First-principles data

## Na3HoCl6 in P2_1/c
PET-OMat-S+D3(BJ) (machine-learned potential) results
volume per atom: 24.3 A^3/atom
lab value: volume = 25.39 Å³/atom (293 K, diffraction)

## In3BP4 in Pmm2
GFN1-xTB (tight binding) results
volume per atom: 22.4 A^3/atom

## TaPtSi in Pnma
DFT-r2SCAN results
volume per atom: 15.1 A^3/atom

## Fe5Rh3 in Im-3m
DFT-r2SCAN results
volume per atom: 13.0 A^3/atom

## Sn4Pb3GeSe2Te6 in Pm
PET-MAD-S 1.6 (machine-learned potential) results
volume per atom: 32.3 A^3/atom

## Ba4IrCuZn2 in P-6m2
DFT-PBEsol results
volume per atom: 35.0 A^3/atom

## CsK2Br3 in Immm
DFT-r2SCAN results
volume per atom: 40.6 A^3/atom

## ScRhGe in Pnma
DFT-PBEsol results
volume per atom: 16.3 A^3/atom

## Ni7Si3 in C2/m
DFT-PBEsol results
volume per atom: 10.6 A^3/atom

## V3C in Cmcm
r²SCAN+rVV10 results
volume per atom: 10.7 A^3/atom

## Li4Nb4SO7 in Cm
MACE-MPA-0+D3(BJ) (machine-learned potential) results
volume per atom: 10.5 A^3/atom

## KV2Br5Cl in Cm
DFT-r2SCAN results
volume per atom: 30.5 A^3/atom

## PbSi4Ge4C in P1
DFT-PBEsol results
volume per atom: 20.2 A^3/atom

## VRu2Zn in Immm
r²SCAN+SOC results
volume per atom: 13.2 A^3/atom

## Y2OsNiSi4 in Pm
DFT-r2SCAN results
volume per atom: 17.1 A^3/atom

## InNbO4 in C2/c
DFT-PBEsol results
volume per atom: 11.6 A^3/atom
lab value: InNbO4 (P2/c): volume = 11.96 Å³/atom (diffraction)

## Ni4BC in I422
BEEF-vdW results
volume per atom: 8.8 A^3/atom

## La2PdPtGa4Al8 in I4/mmm
DFT-HSE06 results
volume per atom: 18.9 A^3/atom

## Y6C3BrCl5 in Cm
r²SCAN+D3(BJ) results
volume per atom: 22.0 A^3/atom

## LiSbS in P21/m
N12 results
volume per atom: 22.8 A^3/atom

## WTiSi2C4 in P3m1
PET-MAD-S 1.6 (machine-learned potential) results
volume per atom: 11.7 A^3/atom

## NbMo4 in I4/m
MACE-MPA-0 (machine-learned potential) results
volume per atom: 16.2 A^3/atom

## PdPt3Sn8 in Pm-3m
PET-MAD-S 1.6 (machine-learned potential) results
volume per atom: 22.8 A^3/atom

## Co2InSn2Pb in Cmmm
SevenNet-l3i5 (machine-learned potential) results
volume per atom: 19.5 A^3/atom

## AgAuInAlTe4 in C2
DFT-PBEsol results
volume per atom: 31.2 A^3/atom

## Ca2IrRhSi2 in P2_1/m
DFT-PBEsol results
volume per atom: 19.2 A^3/atom

## ordered Ba0.375Sr0.625S in Amm2
DFT-PBEsol results
volume per atom: 28.4 A^3/atom

## Au8SiGeO8 in P-4
DFT-PBEsol results
volume per atom: 15.3 A^3/atom

## HfTiMoPd in P4mm
DFT-PBEsol results
volume per atom: 16.4 A^3/atom

## DyS in Fm-3m
DFT-r2SCAN results
remark: not the ground state
volume per atom: 22.2 A^3/atom

## BaCuMnSe3 in Cmcm
DFT-PBEsol results
volume per atom: 22.0 A^3/atom

## Zn3Cd3SeSTe4 in Cm
DFT-r2SCAN results
volume per atom: 29.0 A^3/atom